{"compound": "AuScO2", "space_group": "#194", "system": "+3% biaxial strain in (0001), no Poisson relaxation", "method": "PET-OMat-S (machine-learned potential)", "energy relative to the unstrained cell [meV/atom]": 18.96, "mean in-plane stress, positive in tension [GPa]": 6.762}
{"compound": "CdZnSeTe", "space_group": "Pmm2", "system": "-1.6% biaxial strain in the (100) plane", "method": "GGA-PBE", "lattice constant a [Å]": 4.400, "lattice constant b [Å]": 4.317, "lattice constant c [Å]": 6.118, "density [g/cm³]": 5.492, "mean distance to the nearest neighbour [Å]": 2.599, "shortest distance from Zn to its first shell of neighbours [Å]": 2.543}
{"compound": "Ti5CN4", "space_group": "#87", "method": "r²SCAN", "formation energy [eV per atom]": -1.82}
{"compound": "InB7N8", "space_group": "#44", "method": "DFT-LDA", "volume [Å³ per atom]": 10.0}
{"compound": "Ta3Si5", "space_group": "#47", "method": "PET-OMat-S (machine-learned potential)", "bulk modulus [GPa]": 165}
{"compound": "Cd3ZnSe4", "space_group": "#156", "method": "GGA-PBE", "volume [Å³ per atom]": 28.3}
{"compound": "Ag2In", "space_group": "#194", "system": "at 5 GPa", "method": "GGA-PBE", "change in volume [%]": -5.686}
{"compound": "WMoO6", "system": "2D sheet, under an in-plane biaxial strain of +2%", "method": "rVV10", "remark": "doubtful", "electron affinity [eV]": 7.38}
{"compound": "W2MoSi6", "space_group": "#21", "system": "under biaxial strain of -2% in the (001) plane", "method": "PET-OMat-S (machine-learned potential)", "remark": "without LO-TO splitting", "highest zone-center phonon [cm⁻¹]": 420}
{"compound": "ZrNb2CN2", "space_group": "#156", "method": "r²SCAN", "density [g/cm³]": 7.709, "mean distance to the nearest neighbour [Å]": 2.228, "lattice constant a [Å]": 3.182, "lattice constant c [Å]": 7.788, "mean distance from the Zr site to its 6 nearest neighbours [Å]": 2.295}
{"compound": "MgZnGaAl3O8", "space_group": "#160", "method": "HSE06@PBE", "calculated smallest direct gap [eV]": 5.807}
{"compound": "Ge2Sb4SeTe7", "space_group": "#8", "system": "-2.4% axial strain in the [010] direction", "method": "r2SCAN+rVV10", "remark": "doubtful: the gap is so narrow that the bands may be crossed or inverted", "calculated band gap [eV]": 0.14}
{"compound": "CdZn3Se4", "space_group": "#25", "system": "under biaxial strain of +3.6% in the (100) plane", "method": "GLLB-SC", "electron effective mass [electron masses]": 0.10}
{"compound": "AlB4N3As2", "space_group": "#8", "method": "r2SCAN+D3(BJ)", "hole mass (harmonic mean over directions) [m_e]": 0.478}
{"compound": "epsilon-iron monosilicide", "space_group": "#198", "system": "at 8 GPa", "method": "GGA-PBE", "lattice constant a [Å]": 4.398, "density [g/cm³]": 6.552, "mean distance to the nearest neighbour [Å]": 2.258, "shortest distance from Fe to its first shell of neighbours [Å]": 2.258, "longest distance from Fe to its first shell of neighbours [Å]": 2.698, "change in volume [%]": -3.306, "measured": "FeSi (P213) at ambient pressure: density 6.1 g/cm³; FeSi (fersilicite, P213) at ambient pressure: a = 4.48 Å"}
{"compound": "CdZn3S4", "space_group": "Amm2", "method": "HSE06@PBE", "calculated band gap [eV]": 2.93, "measured": "Cd0.25Zn0.75S (alloy, P63mc): band gap 3.2 eV (film, optical absorption)"}
{"compound": "GeSi2C2Sn", "space_group": "#44", "method": "r²SCAN", "formation energy [eV per atom]": 0.34}
{"compound": "K2AgGaCl6", "space_group": "#225", "method": "PET-OMAD-S (machine-learned potential)", "volume [Å³ per atom]": 24.9}
{"compound": "hafnium(IV) carbide", "space_group": "#225", "system": "with the lattice vectors of NbC", "method": "PET-OMAD-S (machine-learned potential)", "longitudinal speed of sound in a polycrystal [km/s]": 6.766, "transverse speed of sound in a polycrystal [km/s]": 3.814, "elastic Debye temperature [K]": 567.5, "measured": "unstrained HfC (Fm-3m): Debye temperature 549 K (calorimetric, per gram-atom of alloy, low-temperature heat capacity)"}
{"compound": "scandium orthoaluminate", "space_group": "#9", "method": "r2SCAN+rVV10", "calculated band gap [eV]": 4.42}
{"compound": "Co2Ni2SiGe", "space_group": "#187", "method": "GGA-PBE", "calculated band gap [eV]": 0.00}
{"compound": "Ni2PI", "space_group": "#166", "method": "MACE-MPA-0 (machine-learned potential)", "remark": "doubtful: it relaxed to a cell whose proportions differ from the given one's by over 8%", "elastic constant C11 [GPa]": 113.6, "elastic constant C12 [GPa]": 66.89, "elastic constant C13 [GPa]": 31.47, "elastic constant C33 [GPa]": 41.01, "elastic constant C44 [GPa]": -10.68}
{"compound": "Ag2HgO2", "space_group": "#139", "method": "GGA-PBE", "density of states within about 0.2 eV of the Fermi level [states/eV per atom]": 0.279}
{"compound": "W2Mo3N5", "space_group": "#187", "system": "+0.8% axial strain in the [0001] direction", "method": "GGA-PBE", "remark": "doubtful", "density of states at the Fermi level [states/eV per atom]": 0.607, "energy relative to the unstrained cell [meV/atom]": 0.939}
{"compound": "TiNb2MoCo8", "space_group": "#115", "system": "under biaxial strain of +2% in the (100) plane", "method": "r²SCAN", "remark": "doubtful", "calculated band gap [eV]": 0.00}
{"compound": "TiNbCo4", "space_group": "F-43m", "method": "SevenNet-l3i5 (machine-learned potential)", "shear modulus (Hill average) [GPa]": 67.87, "Young's modulus (Hill average) [GPa]": 182.6, "elastic constant C11 [GPa]": 263.1, "elastic constant C12 [GPa]": 163.7, "elastic constant C44 [GPa]": 83.60}
{"compound": "In3Al3PAs5", "space_group": "P3m1", "method": "PBE+D3", "hole mass (harmonic mean over directions) [m_e]": 0.155}
{"compound": "ThAl2C", "space_group": "#166", "method": "r²SCAN", "lowest optical phonon at the zone centre (negative if imaginary) [cm⁻¹]": -280.8}
{"compound": "FeB-type titanium monosilicide", "space_group": "#62", "system": "under biaxial strain of +0.75% in the (001) plane", "method": "PET-MAD-S 1.6 (machine-learned potential)", "energy relative to the unstrained cell [meV/atom]": 1.546, "mean in-plane stress, positive in tension [GPa]": 2.202}
{"compound": "gallium(III) antimonide", "system": "2D sheet", "method": "DFT-LDA", "remark": "doubtful", "density of states within about 0.2 eV of the Fermi level [states/eV per atom]": 0.135}
{"compound": "B2 HfRu", "method": "GGA-PBE", "density of states within about 0.2 eV of the Fermi level [states/eV per atom]": 0.231, "mean Fermi velocity [10⁵ m/s]": 6.962}
{"compound": "Heusler Ni2MnSn", "space_group": "#225", "system": "under biaxial strain of -1.6% in the (111) plane", "method": "GGA-PBEsol", "magnetic moment [μB per atom]": 0.97, "measured": "unstrained Ni2MnSn (L2_1 Heusler, Fm-3m): saturation moment per atom 0.995 μB"}